BaAgAuSb₂ (P4/nmm, No. 129) was studied in r²SCAN+rVV10, where its density of states at the Fermi level equals 0.36 per eV per atom.
Within r²SCAN+rVV10, C₂₀H₂₆N₄O₆S₂ (P1̄, No. 2) is found to have an electric field gradient Vzz at S of -20.1 ×10²¹ V/m², an EFG asymmetry parameter η at the S site of 0.35, a size of the S NMR quadrupolar coupling CQ of 33.6 MHz and a highest nuclear quadrupole resonance frequency of sulfur of 17.2 MHz.
SrHf₄Se₈ (R3̄m, No. 166) was studied in r²SCAN+rVV10, where its energy width ΔE of the hyperbolic window equals 0.84 eV and its average interband dielectric loss factor ε″ over the 800–2500 nm band equals 0.56.
Y₂Zn (Pnma, No. 62) was studied in r2SCAN meta-GGA, where its ħω_p (intraband, unscreened) equals 1.51 eV, its lowest bare plasma energy over all polarisations equals 1.35 eV, its lowest plasmon energy ħω_pl equals 12.62 eV, its localised surface plasmon Q factor (−ε1/ε2) for 633 nm light equals 0.25, its solar absorptivity of the opaque material equals 43 % and its visible light transmission (VLT) through a 10 nm film equals 29 %.
Bi₂Ge₃O₉ (P6₃/m, No. 176) was studied in r²SCAN shifted to the HSE06 gap, where its n(E ⊥ c) at 589 nm equals 1.95 and its refractive index along the c axis at 589 nm equals 1.92.
Within r2SCAN meta-GGA, Na₂Zn₂O₃ (P4₃2₁2, No. 96) is found to have a V/N of 13 Å³/atom. When Na2Zn2O3 (P21/c) is measured, the volume is 12.91 Å³/atom (diffraction).
Within r2SCAN meta-GGA, TlNiUS3 (Cmcm) is found to have a density of states at the Fermi level of 0.27 per eV per atom.
InSnCl₃ (R3̄, No. 148) was studied in r²SCAN+rVV10 shifted to the HSE06 gap, where its static index of refraction (electronic only) equals 2.13, its high-frequency relative permittivity equals 4.55, its n at 589 nm equals 2.25, its long-wavelength refractive-index anisotropy equals 0.086, its optical anisotropy Δn (589 nm) equals 0.136 and its Abbe value equals 12.